Calculations on PdSe2 (#205) with r2SCAN+SOC yield a V/N of 20 Å³ per atom. Measurements on PdSe2 (Pbca) find a volume of 21.20 Å³/atom (diffraction).

With PBEsol, we obtain for MgMn2Rh3 (#123) a V/N of 14 Å³ per atom.

With r2SCAN+D3(BJ), we obtain for C4H20Cl6Ir2O6 (#2) (-1.6% biaxial strain in the (001) plane) a V/N of 11 Å³ per atom.

Calculations on Sc2CuInO5 (#156) with MS1 yield a V/N of 13 Å³ per atom.

Calculations on ordered Mg0.5Zn0.5O (#12) with rigid-ion Morse (force field) yield a V/N of 9 Å³ per atom.

Calculations on Y2Pd12BiSb (#139) with SevenNet-0 (machine-learned potential) yield a V/N of 18 Å³ per atom.

Calculations on NbMoN2 (R-3m) (at 6 GPa) with r²SCAN yield a V/N of 10 Å³ per atom.

Calculations on Fe2Pt (#164) (at 20 GPa) with r2SCAN-L yield a V/N of 12 Å³ per atom.